DFT results

With HSE12s, we obtain for the Fe-Cd-Ag compound FeCd2Ag (P4/mmm, No. 123) (+3% biaxial strain in the (001) plane, other dimensions held) (remark: doubtful) a lowest ω_opt(Γ) (< 0 if imaginary) of 63.66 cm-1. With SevenNet-l3i5 (machine-learned potential), we obtain for Hg4Zn2SeTe5 (Cm, No. 8) a formation energy of -0.27 eV/atom. With r2SCAN, we obtain for strontium yttrium fluoride (SrY2F8) (C2/m, No. 12) an average ε∞ of 2.411 and a n∞ (orientational average) of 1.553. Calculations on Mg2Sc2Cu (I4/mmm) (-1% uniaxial strain along [100]) with SevenNet-0 (machine-learned potential) (remark: without LO-TO splitting) yield a highest-frequency Γ mode without LO–TO splitting of 210 cm-1. With MS0, we obtain for the Hf-Pd-In compound HfPdIn (Cmcm, No. 63) (remark: doubtful: it includes the strain energy of another functional's geometry) a formation energy of -0.57 eV/atom. With HSE06, we obtain for monocalcium silicate (CaSiO3) (P2_12_12_1, No. 19) a calculated VBM–CBM gap of 6.66 eV. With HSE06, we obtain for CaAgCuSi2 (I-4m2) an incompressibility of 85 GPa. Calculations on CuGeBi (F-43m) with optB88-vdW yield a cell volume per atom of 22.6 Å³/atom. With LDA, we obtain for yttrium scandium oxide (Y5Sc3O4) (C2, No. 5) (remark: doubtful: it includes the strain energy of another functional's geometry) an energy of mixing ΔE_mix (reference states: Sc2O and Y2O, both in space group I41/amd) of 47.60 meV per atom. Calculations on lead aluminum niobium oxide (Pb2AlNbO6) (Fm-3m, No. 225) with HSE06 yield a CBM effective mass of 0.58 m_e. Calculations on Cd3Zn2Se2Te3 (Imm2, No. 44) (-2% biaxial strain in the (010) plane) with HSE12+SOC yield a cell volume per atom of 29.3 Å³/atom. Calculations on 3R-gallium monoselenide (+1.6% uniaxial strain along [11-20]) with HSE06+D3 yield a calculated VBM–CBM gap of 1.75 eV. Experimentally, unstrained GaSe (R3m) has a band gap of 2.01 eV (295 K, photoluminescence peak). Calculations on barium iridium oxide (Ba3IrO6) (C2/m, No. 12) with HSE06 (remark: not the ground state) yield a maximum site-projected spin moment of 1.469 μ_B. With WC, we obtain for Cu5InTe (P4/mmm) a DOS within ~0.2 eV of EF of 0.298 states/eV per atom. Calculations on the Pt-Mg compound Pt7Mg (Fm-3m, No. 225) with HISS yield a calculated VBM–CBM gap of 0.00 eV. With WC, we obtain for niobium silicide (Nb5Si) (Cmmm, No. 65) (remark: doubtful: it includes the strain energy of another functional's geometry) a formation energy of -0.20 eV/atom.